First-principles data

With SG4, we obtain for hafnium replacing zirconium in ZrNi₂Si₂ (zirconium nickel silicide) (I4/mmm, tetragonal) (substitution level 1/5) an average DOS within approximately ±0.4 eV of the Fermi level of 0.599 states/eV per atom.

With HSE06 hybrid DFT, we obtain for a neutral O vacancy in Rb3PtO4 (I4/mmm) (32-atom cell) (remark: doubtful: the run may have ended in a false, metastable or unconverged electronic or spin state) an average DOS within approximately ±0.4 eV of the Fermi level of 0.477 states/eV per atom.

Calculations on neutral antisite palladium on the ruthenium sublattice in intermetallic RuPt₄Pd (P4/mmm, tetragonal) (54-atom supercell) with HSE06 hybrid DFT yield an average DOS within approximately ±0.4 eV of the Fermi level of 0.956 states/eV per atom.

With GGA-PBEsol, we obtain for molybdenum replacing titanium in G-phase Al₁₆Co₇Ti₆ (substitution level 1/6) an average DOS within approximately ±0.4 eV of the Fermi level of 0.634 states/eV per atom.

With HSE06 hybrid DFT, we obtain for neutral antisite palladium on the lanthanum sublattice in intermetallic LaPd₇ (Fm-3m, cubic) (32-atom supercell) (remark: doubtful) an average DOS within approximately ±0.4 eV of the Fermi level of 0.855 states/eV per atom.

With HSE06 hybrid DFT, we obtain for cobalt replacing iridium in intermetallic NbIr₃ (Pm-3m, cubic) (8.33% Co doping) an average DOS within approximately ±0.4 eV of the Fermi level of 0.259 states/eV per atom.

With TM, we obtain for iridium replacing cobalt in L21 AlFeCo₂ (substitution level 1/16) an average DOS within approximately ±0.4 eV of the Fermi level of 0.291 states/eV per atom, a spin polarization P close to the Fermi level of 42.01 %, a net spin magnetisation per cell of 40 μB and a maximum spin magnetic moment on a single atom of 2.790 μB.

With GGA-PBEsol, we obtain for neutral carbon at an interstitial site in K₃HfTa₂O₉ (potassium hafnium tantalum oxide) (P-3m1, trigonal) (45-atom supercell) (remark: doubtful: the average over energy may be far from the value at the Fermi level itself, and can even change the other way) an average DOS within approximately ±0.4 eV of the Fermi level of 0.061 states/eV per atom.

Calculations on ruthenium replacing rhodium in intermetallic Fe₅RhPt₂ (I4/mmm, tetragonal) (substitution level 1/4) with r2SCAN meta-GGA yield an average DOS within approximately ±0.4 eV of the Fermi level of 0.844 states/eV per atom, a spin polarization P close to the Fermi level of -48.26 %, a net spin magnetisation per cell of 64.96 μB and a maximum spin magnetic moment on a single atom of 3.041 μB.

Calculations on intermetallic Zr₂Co₂Ga (C2/m, monoclinic) with r2SCAN meta-GGA yield an average DOS within approximately ±0.4 eV of the Fermi level of 0.888 states/eV per atom.

With GGA-PBEsol, we obtain for tin replacing antimony in Y₈Sb₃Te₄S (R-3m, rhombohedral) (substitution level 1/6) an average DOS within approximately ±0.4 eV of the Fermi level of 0.403 states/eV per atom.

Calculations on antimony replacing zirconium (6-fold site) in AlZr₃C₂ MAX phase (substitution level 1/18) with HSE06 hybrid DFT yield an average DOS within approximately ±0.4 eV of the Fermi level of 0.258 states/eV per atom.

With DFT-LDA, we obtain for silicon replacing carbon (next to 3 Nb and 3 V) in TaNb₄VC₃ (tantalum niobium vanadium carbide) (P3m1, trigonal) (substitution level 1/12) an average DOS within approximately ±0.4 eV of the Fermi level of 0.575 states/eV per atom.

With GGA-PBEsol, we obtain for MgYPt2 (Fm-3m) an average DOS within approximately ±0.4 eV of the Fermi level of 0.448 states/eV per atom.

With HSE06 hybrid DFT, we obtain for zirconium replacing manganese in MnAl (manganese aluminum) (P4/mmm, tetragonal) (substitution level 1/16) an average DOS within approximately ±0.4 eV of the Fermi level of 0.378 states/eV per atom, a spin polarization P close to the Fermi level of -29.28 %, a net spin magnetisation per cell of 57.51 μB and a maximum spin magnetic moment on a single atom of 4.208 μB.

Calculations on intermetallic Zr₄CoNi₃ (Pmm2, orthorhombic) with r2SCAN meta-GGA yield an average DOS within approximately ±0.4 eV of the Fermi level of 0.718 states/eV per atom.

With r2SCAN meta-GGA, we obtain for intermetallic Nb₃Mo₄ (R3m, rhombohedral) an average DOS within approximately ±0.4 eV of the Fermi level of 0.546 states/eV per atom.

With r2SCAN meta-GGA, we obtain for niobium replacing hafnium (site 1 of 2) in Hf₂InC (hafnium indium carbide) (R3m, rhombohedral) (substitution level 1/14) an average DOS within approximately ±0.4 eV of the Fermi level of 0.294 states/eV per atom.

Calculations on phosphorus replacing sulfur (next to 3 Re) in SnRe₃S₄Te₄ (R3m, rhombohedral) (substitution level 1/16) with r2SCAN meta-GGA yield an average DOS within approximately ±0.4 eV of the Fermi level of 0.400 states/eV per atom.

Calculations on selenium replacing nitrogen (next to 1 Hf and 5 Ti) in HfTi₂VN₄ (hafnium titanium vanadium nitride) (P4mm, tetragonal) (substitution level 1/16) with GGA-PBEsol yield an average DOS within approximately ±0.4 eV of the Fermi level of 0.541 states/eV per atom, a spin polarization P close to the Fermi level of 5.10 %, a net spin magnetisation per cell of 0.777 μB and a maximum spin magnetic moment on a single atom of 0.159 μB.

With HSE06 hybrid DFT, we obtain for Nb₂Ti₈C₇N (Pm, monoclinic) (intermediate defect pair) an average DOS within approximately ±0.4 eV of the Fermi level of 0.282 states/eV per atom.

With r2SCAN+D3(BJ)-ATM, we obtain for Sr₃Zr₂RuO₉ (strontium zirconium ruthenium oxide) (P4/mmm, tetragonal) an average DOS within approximately ±0.4 eV of the Fermi level of 0.134 states/eV per atom and a spin polarization P close to the Fermi level of -82.06 %.

With HSE06 hybrid DFT, we obtain for titanium replacing vanadium in Nb₂VO₆ (niobium vanadium oxide) (P4₂/mnm, tetragonal) (substitution level 1/4) (remark: not the ground state) an average DOS within approximately ±0.4 eV of the Fermi level of 0.116 states/eV per atom, a spin polarization P close to the Fermi level of 44.35 %, a net spin magnetisation per cell of 11 μB and a maximum spin magnetic moment on a single atom of 2.263 μB.

Calculations on antimony replacing arsenic in Sc₅As₄S (I4/m, tetragonal) (substitution level 1/16) with optB88-vdW yield an average DOS within approximately ±0.4 eV of the Fermi level of 0.265 states/eV per atom.

Calculations on antimony replacing cobalt in intermetallic FeCo₂Ga (Fm-3m, cubic) (substitution level 1/16) with r2SCAN meta-GGA yield an average DOS within approximately ±0.4 eV of the Fermi level of 0.369 states/eV per atom, a spin polarization P close to the Fermi level of -12.13 %, a net spin magnetisation per cell of 42.85 μB and a maximum spin magnetic moment on a single atom of 3.054 μB.

Calculations on Sc4Si3 (I-43d) with GGA-PBEsol yield an average DOS within approximately ±0.4 eV of the Fermi level of 0.521 states/eV per atom.

With r2SCAN+D3(BJ), we obtain for the neutral platinum self-interstitial in intermetallic Sr₂Ir₃PtGa₄ (P-4m2, tetragonal) (30-atom supercell) an average DOS within approximately ±0.4 eV of the Fermi level of 0.347 states/eV per atom.

Calculations on Zr2Ti3C5 (R-3m) with SOGGA yield an average DOS within approximately ±0.4 eV of the Fermi level of 0.172 states/eV per atom.

Calculations on a neutral vacant niobium site (next to 1 Cu and 13 Nb) in intermetallic Nb₃Cu (P4/nmm, tetragonal) (32-atom supercell) with HISS yield an average DOS within approximately ±0.4 eV of the Fermi level of 0.679 states/eV per atom.

With r2SCAN+SOC, we obtain for nitrogen replacing sulfur (3-fold site) in Ir₃S₈ (iridium sulfide) (R-3, rhombohedral) (substitution level 1/24) an average DOS within approximately ±0.4 eV of the Fermi level of 0.209 states/eV per atom.

Calculations on Nb3WSi2C6 (P3m1) with SOGGA yield an average DOS within approximately ±0.4 eV of the Fermi level of 0.449 states/eV per atom.

Calculations on Sr₂LaFe₃O₉ (strontium lanthanum iron oxide) (P-3m1, trigonal) with GGA-PBEsol yield an average DOS within approximately ±0.4 eV of the Fermi level of 0.329 states/eV per atom, a spin polarization P close to the Fermi level of -49.69 % and a maximum spin magnetic moment on a single atom of 2.615 μB. When Sr2LaFe3O9 (P-3c1) is measured, the ordered moment is 3.28 μB (for Fe, 5 K, neutron powder diffraction).